With MACE-MPA-0 (machine-learned potential), we obtain for cubic EuRh2 [Fd-3m] (-2.4% (001) biaxial strain) an atomic volume of 18 Å³/atom. In experiments on unstrained EuRh2 (Fd-3m), the volume is 17.73 Å³/atom (diffraction).
Calculations on Cd2HgS2Te [Imm2] with DFT-PBEsol yield an atomic volume of 28 Å³/atom.
Calculations on cubic RbNaCu2H4 [F-43m] with DFT (LDA) yield an atomic volume of 13 Å³/atom.
With DFT (r2SCAN), we obtain for tetragonal ZrS (zirconium monosulfide) [P4/nmm] an atomic volume of 18 Å³/atom. As measured, it has a volume of 19.88 Å³/atom (diffraction).